Calculated properties

In4TeSeS2 [R3m] | r²SCAN+D4 (remark: doubtful: it includes the strain energy of another functional's geometry) | enthalpy of formation -0.62 eV atom⁻¹
SrHfO3 [R-3c] | LDA | enthalpy of formation -3.72 eV atom⁻¹; vs measured: SrHfO3 (Pnma): formation enthalpy -1784 kJ/mol (298 K, Kubaschewski's thermochemical tables)
K3Lu3SeS5 [P31m] | r²SCAN | enthalpy of formation -2.09 eV atom⁻¹
NaBaAgHfSe4 [I-4] | r²SCAN+rVV10 | enthalpy of formation -1.39 eV atom⁻¹
InAl3Bi4 [P3m1] | rev-vdW-DF2 | enthalpy of formation 0.06 eV atom⁻¹
ZrTiVN3 [Imm2] | MACE-MPA-0 (machine-learned potential) | enthalpy of formation -1.47 eV atom⁻¹
PdCu6Ge [P-6m2] | r²SCAN-L (remark: doubtful: it includes the strain energy of another functional's geometry) | enthalpy of formation -0.03 eV atom⁻¹
Rb2HgGeSe4 [I-42m] | PET-OMAD-S (machine-learned potential) | enthalpy of formation -0.69 eV atom⁻¹